Simulation summary

crystal	symmetry	system	method	remark	result	experiment
ZrSiO$_4$	I4$_1$/amd	-	HSE	-	theoretical E$_g$^dir 6.77 eV; theoretical SOC-corrected band gap 6.49 eV; ρ 4.66 g/cm³	band gap 6.5 eV (body-centred tetragonal, approximate experimental value), density 4.56 g/cm³ (zircon)
SrZnF4	Cmc21	-	r²SCAN+rVV10	-	theoretical band gap 5.09 eV	-
Dy$_3$Sc$_2$S$_7$	C2/m	-	r²SCAN	4f moments left out	magnetization M 0.00 μB/atom	-
Nb$_5$Se$_2$S$_2$	C2/m	-	GGA-PBEsol	-	300 K nanowire resistivity for a square cross section 8 nm on a side 68.1 μΩ·cm	-
CuGaTeSe	I2$_1$2$_1$2$_1$	-	HSE	-	theoretical E$_g$^dir 1.18 eV	CuGaTeSe (I-42d): band gap 1.5 eV (film, optical transmittance and reflectance)
CuMg$_2$AlSe$_4$	Pmn2$_1$	(110) surface plane	r²SCAN+rVV10	-	IP 5.39 eV	-
In3S4	Fd-3m	-	isotropic Eliashberg theory in PBEsol	-	T$_c$ (isotropic Migdal–Eliashberg) 9.8 K	-
K$_2$S$_2$	P$\bar{6}$2m	-	r²SCAN+rVV10	-	E$_{form}$ -1.12 eV atom⁻¹	formation enthalpy -432.2 kJ/mol, or -1.12 eV/atom (298 K)
Ta$_3$Te$_2$	I4/mmm	-	r²SCAN+D4	-	atomic volume 22.6 Å³ per atom	-
Sc2N	R-3m	-	r²SCAN	-	E$_{form}$ -1.42 eV atom⁻¹	-
NaBeSb	P6$_3$/mmc	-	r²SCAN	-	largest principal value of the r2SCAN BTE lattice thermal conductivity tensor at 300 K 9.35 W m-1 K-1; increase in κ$_L$ from natural abundance to isotopically pure at 300 K in r2SCAN 0.8 %	-
Dy3NiSn3	Imm2	-	r²SCAN	4f moments left out	magnetization M 0.00 μB/atom	-
Ni$_7$O$_8$	Fm$\bar{3}$m	-	r²SCAN+U	-	atomic volume 9.5 Å³ per atom	-
Y$_2$ZrN$_3$	I4/mmm	-	r²SCAN	-	ρ 6.31 g/cm³; signed distance to the hull of all other phases (positive above) 33 meV per atom; cohesion energy 6.66 eV atom⁻¹; N(E$_F$) 0.18 per eV per atom	-
In$_2$Ta$_3$Cl$_9$	C2/m	-	r²SCAN	-	E$_{form}$ -1.38 eV atom⁻¹	-
Ba8Zr3Sb4O24	P-3m1	-	HSE	-	theoretical E$_g$^dir 4.11 eV; ρ 6.59 g/cm³; signed distance to the hull of all other phases (positive above) 35 meV per atom	-
BaCdSe$_2$	Pnma	-	strained cells' stresses (r²SCAN+rVV10)	-	longitudinal (P-wave) modulus fed into AMSET 69 GPa	-
cubic NdCu₃Fe₄O₁₂	Im-3	-	r²SCAN+U	-	phonon mean free path at 50% cumulative lattice thermal conductivity at 300 K (BTE, r2SCAN+U) 70.2 nm; 4-phonon to total scattering rate ratio τ$_{4ph}$⁻¹/τ$_{tot}$⁻¹ for heat-carrying modes (phonon BTE, r2SCAN+U, 300 K) 3.0 %	-
Dy$_2$CO	I4$_1$/amd	-	r²SCAN	4f moments left out	magnetization M 0.00 μB/atom	-
Ho$_3$ScO$_6$	R$\bar{3}$	(0001) surface plane	r²SCAN+rVV10	perhaps lowered by a distortion	γ$_{surf}$ 1.66 J/m2	-
Hg4Te3S	I-42m	-	r²SCAN	-	K$_0$ 43 GPa	-
HfTa$_3$C$_4$	R$\bar{3}$m	-	r²SCAN	-	atomic volume 11.4 Å³ per atom	-
cubic Sc₆IrZnO	F-43m	-	r²SCAN, with independent particles	-	k$_{film}$(248 nm) 2.23; refractive index n of the film at 248 nm 1.86	-
GaAlSb2	P-4m2	-	Boltzmann equation in the hybrid HSE06	-	ratio of coherences' conductivity κ$_C$ to total lattice thermal conductivity at 300 K (Boltzmann equation, HSE06) 0.06 %; highest-to-lowest directional ratio of lattice thermal conductivity κ$_l$ at 300 K obtained by solving the BTE with HSE06 1.11; HSE06 Boltzmann-transport lattice thermal conductivity κ$_l$ along the poorest-conducting direction at 300 K 42.99 W m-1 K-1; phonon ⟨Γ/ω⟩ at 300 K (HSE06, BTE) 0.40 %; orientationally averaged κ$_{ph}$ at T = 300 K from the BTE with HSE06 force constants 46.04 W m-1 K-1; HSE06 mean lattice thermal conductivity κ$_{lat}$ at 300 K including boundary scattering in 20 nm grains 4.04 W m-1 K-1	-
SmZnAsO	P4/nmm	-	HSE06 with spin-orbit coupling where it matters, at 300 K	without spin-orbit coupling	electron density-of-states effective mass (HSE06) 0.77 m0	-
chalcopyrite ZnGeP$_2$	I$\bar{4}$2d	-	Boltzmann equation in r²SCAN+rVV10	-	r2SCAN BTE coherent share of κ$_{lat}$ at 300 K 0.48 %; κ$_L$,max/κ$_L$,min at 300 K (r2SCAN, BTE) 1.04; lattice contribution to the thermal conductivity along the least conducting axis at 300 K, calculated by solving the BTE with the r²SCAN functional 42.35 W m-1 K-1; mean relative spectral width of the phonon modes at 300 K from Boltzmann transport theory at the r²SCAN level 0.66 %; isotropically averaged lattice contribution to the thermal conductivity at 300 K (vdW-corrected r2SCAN) 43.6 W m-1 K-1	thermal conductivity 0.35 W/(cm K) (chalcopyrite, single crystal)
HoCrTeO$_6$	P$\bar{3}$1c	-	r²SCAN+U	4f moments left out	largest atomic magnetic moment 2.42 μB; μ$_{0M}$ 0.00 T; energy by which FM order is favored over the best competing order -6 meV per magnetic atom	-
calcite-type ScBO3	R-3c	-	r²SCAN with the gap of HSE06, with independent particles	-	largest principal refractive index at 532 nm 1.87	-
ScGe	Cmcm	-	isotropic Eliashberg theory in r²SCAN	-	isotropic Eliashberg T$_c$ (r2SCAN, SOC-corrected where applicable) 0.0 K	-
HfZr$_3$O$_8$	P$\bar{1}$	wavelength: 193, thickness: 1000, diameter: 30, bias: 2, gap: HSE06, bands: semilocal	AMSET (on r²SCAN's bands)	-	electron mobility (μ$_e$) in the PD 21.8 cm²/(V s); hole drift mobility in the photodiode 12.1 cm²/(V s)	-
AgHfF$_6$	C2/m	-	r²SCAN	-	magnetization M 0.00 μB/atom	-
Ti$_2$Ta$_2$C$_3$	C2/m	-	r²SCAN	-	shear modulus G 142 GPa; elastic modulus (E) 355 GPa	-